Calculated properties

According to DFT-HSE06, the Ba-Sr-Al compound BaSrAl2 (Cmcm, orthorhombic) (remark: doubtful: it includes the strain energy of another functional's geometry) has a ΔHf of -0.25 eV per atom. At the r²SCAN+SOC level, a Sr atom occupying a La lattice site (Sr_La) in La2CuAl6Si4 (lanthanum copper aluminum silicide) (R-3m, rhombohedral) (1 of 8 replaced) shows a density of states N(E) averaged over approximately EF ± 0.4 eV of 0.251 states/eV per atom. At the PBEsol+DMFT level, the Nb-Co-Ni-Ag compound NbCo3NiAg (R3m, rhombohedral) shows a long-time d-shell moment in the paramagnet (maximum over sites) of 0.439 μ_B, a largest instantaneous d-shell moment m_inst of 1.761 μ_B and a quasiparticle mass renormalisation of 1.707. According to DFT-PBEsol, the Fe-Ag-Pt-Ni compound Fe5Ag3PtNi (Pmm2, orthorhombic) has a density of states N(E) averaged over approximately EF ± 0.4 eV of 0.827 states/eV per atom, a spin polarisation near the Fermi level of -58.72 % and a maximum local spin moment of 2.850 μ_B. At the rev-vdW-DF2 level, Hf2TiS4Se2 (Cm, monoclinic) shows a ΔHf of -1.50 eV per atom. At the DFT-r2SCAN level, the Sc-Ir-Pt compound Sc2IrPt (P4/mmm, tetragonal) (remark: doubtful) shows a density of states N(E) averaged over approximately EF ± 0.2 eV of 0.401 states/eV per atom. According to SCAN+rVV10, a neutral W antisite on the Ta site (W_Ta) (site 2 of 3) in Ta-W compound Ta5W3 (P4/mmm, tetragonal) (calculated in a cell of 32 atoms) has a density of states N(E) averaged over approximately EF ± 0.4 eV of 0.849 states/eV per atom. According to DFT-PBEsol, Y4P4Te3Se (Cm) has a mean nearest-neighbour (NN) distance of selenium for a coordination number of 5 of 3.033 angstrom and a mean nearest-neighbour (NN) distance of tellurium for a coordination number of 5 of 3.059 angstrom. At the DFT-HSE06 level, the (11-20) face of SrPt2Si (strontium platinum silicide) (P6222, hexagonal) (4.1 Å thin film) shows a calculated Eg of 0.00 eV. According to DFT-PBEsol, the Pt-Ni-Cu compound PtNi2Cu3 (P3m1, trigonal) has an atomic volume of 11.8 Å3/atom. At the DFT-PBEsol level, a (001)-oriented film of Pt-Ni compound PtNi2 (≈11 Å thick, Ni → Fe substitution at the outermost Ni sites) shows a mean distance to the closest neighbouring atom of 2.525 angstrom, a thickness d from the bottommost to the topmost atom of 9.087 angstrom and a nearest-neighbour separation between a substitutional atom and the host film of 2.497 angstrom. According to r²SCAN-L, LaRuIn (P31m) has a density of states N(E) averaged over approximately EF ± 0.4 eV of 0.761 states/eV per atom. At the DFT-r2SCAN level, the (100) face of Ca4FeO5 (calcium iron oxide) (I4/m, tetragonal) (7.3 Å thin film) shows an electron affinity (EA) of 1.04 eV. At the r²SCAN+D3(BJ) level, a sheet of TiS3 (Cmcm) (2 layers) shows an energy of cleavage of 0.38 J/m^2. According to HISS, the (100) face of LaRh2P2 (lanthanum rhodium phosphide) (P4/nmm, tetragonal) (6.2 Å thin film) has a calculated Eg of 0.00 eV. According to r²SCAN+SOC, a Zr atom occupying a Ti lattice site (Zr_Ti) in HfGa2-type TiAl2 (1 of 8 replaced) has a density of states N(E) averaged over approximately EF ± 0.4 eV of 0.407 states/eV per atom. According to DFT-r2SCAN, the (100) surface of YIr2P2 (P4/nmm) (6.1 Å film) has an electron work function of 4.20 eV. At the DFT-HSE06 level, InVO4-I shows a lattice constant a of 10.29 angstrom, a unit-cell edge length b of 9.426 angstrom and a lattice parameter c of 7.042 angstrom. When it is measured, a = 10.271, b = 9.403, c = 7.038 Å (powder X-ray diffraction, on the paper's own axes). According to r²SCAN+rVV10, Si2GeSn (P2/m, monoclinic) has a calculated Eg of 0.00 eV. At the SOGGA level, the (110) face of Y-Sc-Cu compound YScCu (I4mm, tetragonal) (14.1 Å thin film) (remark: doubtful: it includes the strain energy of another functional's geometry) shows a surface energy γ of 1.20 J/m^2. According to r²SCAN+rVV10+SOC, Sb substituting for Zr in ZrTiTe4 (P2/m) (1 in 4) has a density of states N(E) averaged over approximately EF ± 0.4 eV of 0.317 states/eV per atom. At the DFT-PBEsol level, Ba2N2F (C2/c, monoclinic) shows an atomic volume of 19.3 Å3/atom. At the PET-MAD-S 1.6+D3(BJ) (machine-learned potential) level, Cu3Al2InSe6 (C2) shows a Voigt–Reuss–Hill shear modulus of 17.10 GPa, an isotropic Young's modulus in the Voigt–Reuss–Hill (VRH) scheme of 43.05 GPa, a highest Γ-point phonon frequency of the simulation cell of 381.2 cm⁻¹, a mixing energy relative to CuAlSe2 and CuInSe2 in the P-4m2 structure of -5.232 meV per atom and a ν (Hill average) of 0.259. According to rVV10, a sheet of PdZrMoSe6 (Cm) (1 layer) has a density of states N(E) averaged over approximately EF ± 0.2 eV of 0.299 states/eV per atom. At the DFT-PBEsol level, a Pb atom occupying an Al lattice site (Pb_Al) in NiAl2O4 (nickel aluminum oxide) (I41/amd, tetragonal) (1 of 8 replaced) shows a lattice parameter c of 8.157 angstrom, a doped-site bond distance d_avg, averaged over the 6 nearest neighbours of 2.180 angstrom and an atomic volume change ΔΩ/Ω0 of 5.386 %. According to AM05, a neutral Ca vacancy (V_Ca) in CaRuCoSi2 (calcium ruthenium cobalt silicide) (I-4m2, tetragonal) (calculated in a cell of 25 atoms) has a density of states N(E) averaged over approximately EF ± 0.4 eV of 0.504 states/eV per atom. At the N12 level, Cu substituting for Mg (site 2 of 2) in Mg2Cd3Zn3S8 (Pm) (1 in 4) (remark: doubtful: the moment doesn't fit the electron count, so bands are partly filled on this k-mesh) shows a calculated largest Eg near the Fermi energy of 1.766 eV and a calculated HOMO-LUMO energy gap ΔEHL of 0.000 eV. At the DFT-PBEsol level, Ca6SeTe5 (C2/m, monoclinic) shows a bulk modulus K of 42 GPa. At the DFT-HSE06 level, a neutral V-on-W antisite (8-fold site) in Ti2V2W3 (R-3m) (28-atom cell) shows a density of states N(E) averaged over approximately EF ± 0.4 eV of 1.041 states/eV per atom. According to DFT-PBEsol, a neutral Se antisite on the S site (Se_S) (site 2 of 2) in Cd5S3Se2 (C2, monoclinic) (30-atom cell, chemical potentials of the pure elements) has a formation enthalpy of 0.17 eV. According to DFT-PBEsol, the (110) face of W-Cr compound WCr5 (C2/m, monoclinic) (11.0 Å thin film) has a surface energy γ of 3.74 J/m^2. According to DFT-r2SCAN, a Ta atom occupying a Nb lattice site (Ta_Nb) (next to 1 In, 12 Mn and 3 Nb) in Nb-Mn-In compound Nb3Mn8In (P3m1, trigonal) (1 of 9 replaced) (remark: doubtful) has a density of states N(E) averaged over approximately EF ± 0.4 eV of 0.917 states/eV per atom, a spin polarisation near the Fermi level of 20.05 %, a cell spin magnetic moment of 24.67 μ_B and a maximum local spin moment of 2.334 μ_B.